formula	symmetry	case	experimental value	functional	remark	result
LiGeAsTe	Pca21	-	-	hybrid DFT (HSE06)	-	calculated band gap 1.56 eV
Sc17B36Sb	R-3m	-	-	DFT (r2SCAN)	-	bulk modulus 189 GPa
SrCa2O3	P-3m1	interstitial F atom	-	r²SCAN, against HSE06's band edges	-	defect's donor level, below the conduction-band bottom 3.23 eV; defect's acceptor level, above the valence-band top 1.78 eV; defect's deepest level, from the nearer band edge 1.78 eV
Sc3As2Se	Immm	-	-	DFT (r2SCAN)	-	bulk modulus 90 GPa
CePt2Si2	P4/nmm	-	-	DFT (r2SCAN)	-	density 10.92 g/cm³; energy above competing phases -92 meV/atom; cohesive energy 6.11 eV/atom; states at Fermi level 0.59 per eV per atom
GeSiSe3	P21/c	-	-	vdW-DF3-opt2	-	net magnetic moment 0.00 μB/atom
magnesium metaniobate	P21/c	-	MgNb2O6 (Pbcn): optical gap 4.2 eV (single crystal, 15 K, optical absorption edge)	hybrid DFT (HSE06)	-	calculated band gap 4.11 eV
Ba3Fe2WO9	P63mc	-	-	DFT (r2SCAN)	-	formation energy -2.59 eV/atom
Ca2Ga2O5	Ima2	N on O's site	-	r²SCAN, against HSE06's band edges	-	defect's donor level, below the conduction-band bottom 2.92 eV; depth of N's deepest level 1.82 eV; defect's acceptor level, above the valence-band top 1.82 eV
Bi2Sn3Te6	R-3m	-	-	hybrid DFT (HSE06)	-	calculated band gap 0.56 eV
(111) AuSi surface	Pnma	-	-	r²SCAN+rVV10	perhaps lowered by a distortion	surface energy 0.91 J/m2
(332) ditantalum boride surface	I4/mcm	-	-	DFT (r2SCAN)	-	surface energy 3.41 J/m2
HoNiIn4	Cmcm	-	-	DFT (r2SCAN)	-	density 8.77 g/cm³; energy above competing phases 27 meV/atom; states at Fermi level 0.29 per eV per atom
perovskite KZnF3	Pm-3m	(210) surface	-	r²SCAN+rVV10	-	surface energy 0.81 J/m2
Sn2Te3	R-3m	-	-	r²SCAN+rVV10	-	barrier to sliding 3.14 meV/Å²
InSbSi2Te6	R3	temperature: 300, doping: 20	-	DFT (r2SCAN)	-	complexity factor with 10²⁰ electrons per cm³ at 300 K 5.0; ratio of the best axis's peak power factor with electrons at 300 K to the worst axis's at that doping 11.0; complexity factor with 10²⁰ holes per cm³ at 300 K 5.1; ratio of the best axis's peak power factor with holes at 300 K to the worst axis's at that doping 1.7